NbMo4(001) slab (C2/m, #12) | DFT (r2SCAN) | work function φ: 3.83 eV
Ti5CuSb3(10-10) slab (P63/mcm, #193) | DFT (r2SCAN) | surface formation energy: 1.24 J m-2
Zr5N6 (C2/m, #12) | PBEsol with the coupling to phonons | Sommerfeld coefficient: 10.61 mJ/(mol K²)
ScOF (scandium oxyfluoride) (P4/mmm, #123) | r2SCAN+rVV10 | magnetic moment: 0.00 μB per atom
Ag6Zn7 (R-3m) | DFT (r2SCAN) | density: 9.16 g/cm^3 | decomposition energy ΔEd (compound minus competing phases): -8 meV atom⁻¹ | cohesive energy (E_coh): 2.17 eV atom⁻¹ | electronic density of states at the Fermi level N(EF): 0.22 per eV per atom
BaSrCuSi (R3m, #160) | r2SCAN+rVV10 | cell volume per atom: 33.3 Å3/atom
Sr3SbBO3 (P63/mmc, #194), temperature: 300 | hybrid DFT (HSE06) | maximum directional lattice thermal conductivity κ_lat at T = 300 K (BTE with HSE06 force constants): 2.58 W/(m K) | average isotopically pure lattice thermal conductivity at 300 K (BTE, HSE06): 2.63 W/(m K) | four-phonon scattering fraction for heat-carrying phonons at 300 K (BTE, HSE06): 8.5 % | κ-weighted median phonon MFP (HSE06, BTE, 300 K): 20.4 nm | aa component of the lattice thermal conductivity tensor at 300 K (phonon Boltzmann equation, DFT-HSE06): 2.58 W/(m K) | κph,b (300 K, HSE06 BTE): 2.58 W/(m K)
corundum-type Mg4Ta2O9 (P-3c1, #165) | hybrid DFT (HSE06) (remark: without LO-TO splitting) | top zone-centre optical mode: 830 cm^-1; vs measured: highest zone-centre phonon 823 cm⁻¹ (powder, 84 K, Raman scattering)